Experimentally, Bi2SeTe2 (tetradymite, rhombohedral, R-3m) has a band gap of 0.26 eV (powder, 300 K, diffuse reflectance FT-IR). Calculations on monoclinic Bi$_2$SeTe$_2$ [P2$_1$/m] with HSE06 yield a calculated band gap of 0.61 eV.

Calculations on Li4GaBr5 [P3m1] with r2SCAN+rVV10 yield a calculated band gap of 2.28 eV.